Cd5ZnS2Se4 (space group P3m1, No. 156) | PBE0@PBE | computed max. energy gap near EF: 2.220 eV | computed electronic gap between occupied and empty levels: 2.220 eV
WMoS4 (space group R3m), Sb substituting for S (site 4 of 4), 1 in 16 | r2SCAN+D3(BJ) (remark: doubtful: the moment doesn't fit the electron count, so bands are partly filled on this k-mesh) | computed max. energy gap near EF: 0.992 eV | computed electronic gap between occupied and empty levels: 0.000 eV [lab value: Mo0.5W0.5S2 (R3m): optical gap 1.87 eV (nanostructure, 1 layer, 295 K, reflectance contrast)]
Sn3S2Se4 (space group P-3m1, No. 164) | HSEsol | computed max. energy gap near EF: 1.104 eV | computed electronic gap between occupied and empty levels: 1.104 eV
ZrCl4 (space group P-1) | PBE0 | computed max. energy gap near EF: 5.599 eV | computed electronic gap between occupied and empty levels: 5.599 eV
MgZn5O6 (space group R3) | hybrid DFT (HSE06) | computed max. energy gap near EF: 2.812 eV | computed electronic gap between occupied and empty levels: 2.812 eV
zircon (ZrSiO4), neutral point defect Si_{Zr}, calculated in a cell of 36 atoms | HSE06@PBE | computed max. energy gap near EF: 5.116 eV | computed electronic gap between occupied and empty levels: 5.116 eV [lab value: undoped ZrSiO4 (I41/amd): band gap 7.1 eV (estimate from synchrotron-excited luminescence spectra)]
titanium dioxide (TiO2) (space group Pnma, No. 62) | PBE+U | computed max. energy gap near EF: 3.103 eV | computed electronic gap between occupied and empty levels: 3.103 eV [lab value: TiO2 (anatase, I41/amd): band gap 3.2 eV (bulk)]
Bi2TiMoO8 (space group C2, No. 5), neutral point defect Ti_{Bi} (site 2 of 2), calculated in a cell of 24 atoms | hybrid DFT (HSE06) | computed max. energy gap near EF: 1.559 eV | computed electronic gap between occupied and empty levels: 1.073 eV | net spin magnetic moment per cell: 1 μ_B | maximum atom-resolved spin moment: 0.733 μ_B
Ga2AlP3 (space group P3m1), Pb substituting for Ga (site 3 of 4), 1 in 12 | HSEsol | computed max. energy gap near EF: 1.100 eV | computed electronic gap between occupied and empty levels: 0.000 eV | maximum atom-resolved spin moment: 0.103 μ_B
rock-salt MgS (space group Fm-3m), neutral S vacancy, 32-atom cell | HSE06@PBE | computed max. energy gap near EF: 1.941 eV | computed electronic gap between occupied and empty levels: 1.941 eV
CdZn3Sn2O8 (space group Imm2, No. 44), neutral point defect v_{O} (next to 1 Cd, 1 Sn and 2 Zn), calculated in a cell of 28 atoms | vdW-DF-cx | computed max. energy gap near EF: 0.801 eV | computed electronic gap between occupied and empty levels: 0.801 eV
HgZnSSe (space group P3m1, No. 156), neutral point defect S_{Se} (next to 4 Zn), calculated in a cell of 32 atoms | hybrid DFT (HSE06) | computed max. energy gap near EF: 0.805 eV | computed electronic gap between occupied and empty levels: 0.805 eV
Pb6SiO8 (space group P63mc), neutral Cu interstitial, 30-atom cell | DFT (r2SCAN) | computed max. energy gap near EF: 1.085 eV | computed electronic gap between occupied and empty levels: 0.000 eV
SnSi7 (space group P-4m2) | DFT (PBEsol) | computed max. energy gap near EF: 0.213 eV | computed electronic gap between occupied and empty levels: 0.213 eV
InAlN2 (space group Cm, No. 8) | PBE+D3(BJ) | computed max. energy gap near EF: 1.305 eV | computed electronic gap between occupied and empty levels: 1.305 eV [lab value: Al0.5In0.5N (alloy, wurtzite, P63mc): optical gap 2.56 eV (film, sputtered on sapphire, degenerate n-type 10^20-10^21 cm-3, Burstein-Moss shifted)]
PdPt3S4 (space group Fmmm, No. 69), neutral point defect Pd_{Pt} (site 2 of 2), calculated in a cell of 24 atoms | DFT (r2SCAN) | computed max. energy gap near EF: 0.309 eV | computed electronic gap between occupied and empty levels: 0.309 eV
lanthanum yttrium oxide (LaYO3) (space group C2/m, No. 12), neutral point defect Y_{La}, calculated in a cell of 30 atoms | HSE06@PBE | computed max. energy gap near EF: 5.628 eV | computed electronic gap between occupied and empty levels: 5.628 eV
Na4AgCl5 (space group C2/m) | DFT (r2SCAN) | computed max. energy gap near EF: 3.333 eV | computed electronic gap between occupied and empty levels: 3.333 eV
Al2TeSe (space group R3m, No. 160), neutral point defect Al_{i}, calculated in a cell of 28 atoms | optB86b-vdW | computed max. energy gap near EF: 0.899 eV | computed electronic gap between occupied and empty levels: 0.000 eV
Ge2Si (space group Imma, No. 74), neutral point defect Si_{Ge} (next to 2 Ge and 2 Si), calculated in a cell of 30 atoms | hybrid DFT (HSE06) | computed max. energy gap near EF: 1.009 eV | computed electronic gap between occupied and empty levels: 1.009 eV
Cd2GeSiO6 (space group R3, No. 146), neutral point defect Cd_{Ge}, calculated in a cell of 40 atoms | HSE06@PBE | computed max. energy gap near EF: 2.118 eV | computed electronic gap between occupied and empty levels: 1.356 eV | net spin magnetic moment per cell: 2 μ_B | maximum atom-resolved spin moment: 0.204 μ_B
Bi2Sb2S3Te3 (space group Cm, No. 8) | r2SCAN0 | computed max. energy gap near EF: 1.328 eV | computed electronic gap between occupied and empty levels: 1.328 eV
CaF2 (space group Pnma), neutral F vacancy (3-fold site), 24-atom cell | HSE06@PBE | computed max. energy gap near EF: 6.930 eV | computed electronic gap between occupied and empty levels: 1.585 eV | net spin magnetic moment per cell: 1 μ_B | maximum atom-resolved spin moment: 0.033 μ_B [lab value: undoped CaF2 (Fm-3m): band gap 11.6 eV (band edge from absorption shoulder above the 11.2 eV exciton peak, VUV optical spectroscopy)]
Sc2InAlO6 (space group R3, No. 146) | hybrid DFT (HSE06) | computed max. energy gap near EF: 5.527 eV | computed electronic gap between occupied and empty levels: 5.527 eV
YSc4N5 (space group C2/m, No. 12) | DFT (r2SCAN) | computed max. energy gap near EF: 0.403 eV | computed electronic gap between occupied and empty levels: 0.403 eV
TaNbO5 (space group Pm, No. 6), point defect H_{O} (next to 2 Ta), 1/20 substitution | r2SCAN+D3(BJ)-ATM | computed max. energy gap near EF: 2.446 eV | computed electronic gap between occupied and empty levels: 0.000 eV
SnBiSbTe4 (space group R3m, No. 160), neutral point defect Bi_{Sb}, calculated in a cell of 28 atoms | rev-vdW-DF2 | computed max. energy gap near EF: 0.253 eV | computed electronic gap between occupied and empty levels: 0.253 eV
ReSTe (space group I-4m2, No. 119) | hybrid DFT (HSE06) | computed max. energy gap near EF: 0.542 eV | computed electronic gap between occupied and empty levels: 0.542 eV
In2AlP2As (space group P3m1, No. 156) | DFT (PBE) | computed max. energy gap near EF: 0.495 eV | computed electronic gap between occupied and empty levels: 0.495 eV
lanthanum lutetium oxide (LaLuO3) (space group P-3m1, No. 164), neutral point defect v_{Lu}, calculated in a cell of 30 atoms | DFT (PBEsol) | computed max. energy gap near EF: 4.162 eV | computed electronic gap between occupied and empty levels: 0.000 eV [lab value: LaLuO3 (Pnma): optical gap 5.6 eV (at an unstated temperature, on a single crystal)]
WMoSSe3 (space group P3m1, No. 156), neutral point defect Mo_{W}, calculated in a cell of 24 atoms | PBE0 | computed max. energy gap near EF: 1.935 eV | computed electronic gap between occupied and empty levels: 1.935 eV
Ga3Al5N8 (space group P3m1, No. 156), point defect Pb_{Ga} (site 2 of 3), 11.1% Pb substitution | DFT (PBEsol) | computed max. energy gap near EF: 1.320 eV | computed electronic gap between occupied and empty levels: 0.000 eV